Computed values

compound, space group, system, functional, result, measured
ordered CdS0.2Se0.4Te0.4, R3m, -1.5% biaxial strain parallel to (0001), DFT (PBE), lattice parameter along the a axis 4.399 Å; lattice parameter c 55.42 Å; ρ 5.403 g/cm3; average nearest-neighbor distance 2.675 Å; shortest Se–neighbor distance in the first coordination shell 2.668 Å; maximum distance from Se to its first-shell neighbors 2.693 Å, -
ordered Mg0.5Zn0.5TiO3, R3, -, DFT (PBE), lattice parameter along the a axis 5.109 Å; lattice parameter c 14.06 Å; ρ 4.411 g/cm3; average nearest-neighbor distance 1.917 Å; shortest Zn–neighbor distance in the first coordination shell 2.044 Å; maximum distance from Zn to its first-shell neighbors 2.265 Å, -
SnSi2, P3m1, -, DFT (PBE), lattice parameter along the a axis 4.148 Å; lattice parameter c 10.20 Å; ρ 3.824 g/cm3; average nearest-neighbor distance 2.490 Å, -
K2AgGaH6, Fm-3m, at a pressure of 3 GPa, DFT (PBEsol), lattice parameter along the a axis 7.618 Å; ρ 3.933 g/cm3; average nearest-neighbor distance 2.030 Å; shortest H–neighbor distance in the first coordination shell 1.850 Å; maximum distance from H to its first-shell neighbors 1.959 Å; (V − V0)/V0 -5.018 %, -
Ni2Ag3Cu2Ga, Pmmm, -, DFT (PBE), lattice parameter along the a axis 3.820 Å; lattice parameter b 4.049 Å; lattice parameter c 7.324 Å; ρ 9.350 g/cm3; average nearest-neighbor distance 2.620 Å; shortest Cu–neighbor distance in the first coordination shell 2.631 Å, -
Sn2Si2CGe3, Amm2, -, DFT (PBEsol), lattice parameter along the a axis 3.940 Å; lattice parameter b 7.746 Å; lattice parameter c 11.17 Å; ρ 5.100 g/cm3; average nearest-neighbor distance 2.259 Å, -
TiMoRu3Co3, P4mm, at 6 GPa, r2SCAN meta-GGA, lattice parameter along the a axis 3.675 Å; lattice parameter c 7.359 Å; ρ 10.43 g/cm3; average nearest-neighbor distance 2.537 Å; shortest Co–neighbor distance in the first coordination shell 2.491 Å; maximum distance from Co to its first-shell neighbors 2.601 Å, -
Hf2Ta2TiSe10, P3m1, -, PBE+D3(BJ), lattice parameter along the a axis 3.558 Å; lattice parameter c 30.25 Å; ρ 7.795 g/cm3; average nearest-neighbor distance 2.613 Å; shortest Ta–neighbor distance in the first coordination shell 2.615 Å; maximum distance from Ta to its first-shell neighbors 2.617 Å, -
KCdMnF6, Imma, -, PBE+U, lattice parameter along the a axis 7.157 Å; lattice parameter b 7.759 Å; lattice parameter c 10.15 Å, -
PtNiGe2, Pmn21, -, DFT (PBEsol), lattice parameter along the a axis 3.613 Å; lattice parameter b 5.494 Å; lattice parameter c 5.931 Å; ρ 11.26 g/cm3; average nearest-neighbor distance 2.416 Å; shortest Pt–neighbor distance in the first coordination shell 2.405 Å, -
chalcopyrite MgSiAs2, -, -, DFT (PBEsol), lattice parameter along the a axis 5.936 Å; lattice parameter c 10.62 Å; ρ 3.590 g/cm3; average nearest-neighbor distance 2.425 Å, "a = 5.908, c = 10.6 Å"
ordered InP0.5Sb0.5, R3m, at a pressure of 6 GPa, DFT (PBE), lattice parameter along the a axis 4.287 Å; lattice parameter c 21.20 Å; ρ 5.643 g/cm3; average nearest-neighbor distance 2.572 Å; shortest P–neighbor distance in the first coordination shell 2.502 Å; maximum distance from P to its first-shell neighbors 2.573 Å, -
Magnéli phase V5O9, -, +2.4% biaxial strain parallel to (001), DFT (PBEsol), lattice parameter along the a axis 5.569 Å; lattice parameter b 7.143 Å; lattice parameter c 8.184 Å; ρ 4.693 g/cm3; average nearest-neighbor distance 1.883 Å; shortest V–neighbor distance in the first coordination shell 1.809 Å, "V5O9 (P-1): a = 5.47 Å (four-circle X-ray diffraction, on the paper's own axes)"
B1 BaSe, -, -, DFT (PBEsol), lattice parameter along the a axis 6.550 Å; ρ 5.113 g/cm3; average nearest-neighbor distance 3.275 Å; shortest Se–neighbor distance in the first coordination shell 3.275 Å; maximum distance from Se to its first-shell neighbors 3.275 Å, "a = 6.6 Å, density = 5.02 g/cm³ (cubic, 298 K)"
CdSn5Se6, Cmm2, +1% axial strain in the [010] direction, rVV10, lattice parameter along the a axis 7.579 Å; lattice parameter b 22.52 Å; lattice parameter c 4.073 Å; ρ 5.637 g/cm3; average nearest-neighbor distance 2.897 Å; shortest Cd–neighbor distance in the first coordination shell 2.736 Å, -
Ru3Rh, Pmm2, -, r2SCAN meta-GGA, lattice parameter along the a axis 2.706 Å; lattice parameter b 4.281 Å; lattice parameter c 4.691 Å; ρ 12.41 g/cm3; average nearest-neighbor distance 2.647 Å, -
AlB2N3, Cmc21, +1.6% biaxial strain parallel to (010), r2SCAN meta-GGA, lattice parameter along the a axis 2.767 Å; lattice parameter b 14.50 Å; lattice parameter c 4.432 Å; ρ 3.385 g/cm3; average nearest-neighbor distance 1.609 Å; shortest B–neighbor distance in the first coordination shell 1.555 Å, -
GdPt2AgZn2, Imm2, -1.2% biaxial strain parallel to (001), DFT (PBE), lattice parameter along the a axis 5.198 Å; lattice parameter b 5.499 Å; lattice parameter c 7.315 Å; ρ 12.49 g/cm3; average nearest-neighbor distance 2.722 Å; shortest Zn–neighbor distance in the first coordination shell 2.592 Å, -
ordered LiTa0.5Nb0.5O3, R3, at a pressure of 4.5 GPa, DFT (PBEsol), lattice parameter along the a axis 5.074 Å; lattice parameter c 13.68 Å; ρ 6.270 g/cm3; average nearest-neighbor distance 1.918 Å; shortest Ta–neighbor distance in the first coordination shell 1.903 Å; maximum distance from Ta to its first-shell neighbors 2.065 Å, -
Cd3Cu3P4, P-42m, at a pressure of 2 GPa, DFT (PBE), lattice parameter along the a axis 5.811 Å; lattice parameter c 5.708 Å; ρ 5.615 g/cm3; average nearest-neighbor distance 2.443 Å; shortest Cu–neighbor distance in the first coordination shell 2.339 Å; maximum distance from Cu to its first-shell neighbors 2.348 Å, -
YTe, P-6m2, -, DFT (PBE), lattice parameter along the a axis 4.102 Å; lattice parameter c 4.040 Å; ρ 6.108 g/cm3; average nearest-neighbor distance 3.113 Å; shortest Y–neighbor distance in the first coordination shell 3.113 Å; maximum distance from Y to its first-shell neighbors 3.113 Å, -
Nb4VN5, P-6m2, +2% biaxial strain parallel to (0001), DFT (PBEsol), lattice parameter along the a axis 2.957 Å; lattice parameter c 13.95 Å; ρ 7.742 g/cm3; average nearest-neighbor distance 2.195 Å; shortest Nb–neighbor distance in the first coordination shell 2.216 Å; maximum distance from Nb to its first-shell neighbors 2.228 Å, -
NiAuSn8, C222, -2.25% axial strain in the [010] direction, DFT (PBEsol), lattice parameter along the a axis 6.451 Å; lattice parameter b 11.17 Å; lattice parameter c 6.450 Å; ρ 8.613 g/cm3; average nearest-neighbor distance 2.708 Å; shortest Ni–neighbor distance in the first coordination shell 2.686 Å, -
Pb3Ti2SnO9, P4/mmm, at 6 GPa, r2SCAN meta-GGA, lattice parameter along the a axis 3.955 Å; lattice parameter c 11.81 Å; ρ 8.808 g/cm3; average nearest-neighbor distance 2.113 Å; shortest Pb–neighbor distance in the first coordination shell 2.751 Å; maximum distance from Pb to its first-shell neighbors 2.858 Å, -
HCrO2, Cmcm, -, r2SCAN meta-GGA, lattice parameter along the a axis 2.995 Å; lattice parameter b 11.53 Å; lattice parameter c 3.898 Å; ρ 4.194 g/cm3; average nearest-neighbor distance 1.596 Å; d_min(Cr–any atom) 1.982 Å, "HCrO2 (bracewellite, Pnma): density = 4.47 g/cm³ (single crystal)"
RuCu9Al2, P-3m1, at a pressure of 2.5 GPa, DFT (PBEsol), lattice parameter along the a axis 4.062 Å; lattice parameter c 9.940 Å; ρ 8.497 g/cm3; average nearest-neighbor distance 2.458 Å, -
ZrGeO4, Cmmm, -, DFT (PBEsol), lattice parameter along the a axis 6.537 Å; lattice parameter b 6.678 Å; lattice parameter c 3.060 Å; ρ 5.664 g/cm3; average nearest-neighbor distance 1.942 Å; shortest O–neighbor distance in the first coordination shell 1.891 Å, -
Ag2PdP2O7, C2/c, +1% biaxial strain parallel to (010), DFT (PBE), lattice parameter along the a axis 16.66 Å; lattice parameter b 5.591 Å; lattice parameter c 8.710 Å; ρ 4.735 g/cm3; average nearest-neighbor distance 1.715 Å; shortest O–neighbor distance in the first coordination shell 1.514 Å, "Ag2PdP2O7 (C2/c): a = 15.739, b = 5.718, c = 8.187 Å (single crystal, 293 K, single-crystal X-ray diffraction, on the paper's own axes)"
ordered Hf0.25Zr0.25Ti0.5Si2, Amm2, +2% biaxial strain parallel to (001), r2SCAN meta-GGA, lattice parameter along the a axis 7.362 Å; lattice parameter b 3.670 Å; lattice parameter c 13.96 Å; ρ 5.194 g/cm3; average nearest-neighbor distance 2.563 Å; shortest Ti–neighbor distance in the first coordination shell 2.653 Å, -
Mg2SiO4, P-3m1, -, DFT (PBEsol), lattice parameter along the a axis 5.947 Å; lattice parameter c 4.791 Å; ρ 3.184 g/cm3; average nearest-neighbor distance 1.774 Å; shortest Si–neighbor distance in the first coordination shell 1.623 Å; maximum distance from Si to its first-shell neighbors 1.663 Å, "Mg2SiO4 (forsterite, Pnma): density = 3.2 g/cm³ (specific gravity)"
Fe3Ni5Zn2, P4/mmm, -1.5% biaxial strain in the (001) plane, DFT (PBE), lattice parameter along the a axis 2.541 Å; lattice parameter c 17.78 Å; ρ 8.559 g/cm3; average nearest-neighbor distance 2.510 Å; shortest Fe–neighbor distance in the first coordination shell 2.497 Å; maximum distance from Fe to its first-shell neighbors 2.541 Å, -
ZrVSiGe, Pmm2, at a pressure of 7.5 GPa, DFT (PBEsol), lattice parameter along the a axis 3.574 Å; lattice parameter b 7.210 Å; lattice parameter c 4.731 Å; ρ 6.615 g/cm3; average nearest-neighbor distance 2.528 Å; shortest Ge–neighbor distance in the first coordination shell 2.480 Å, -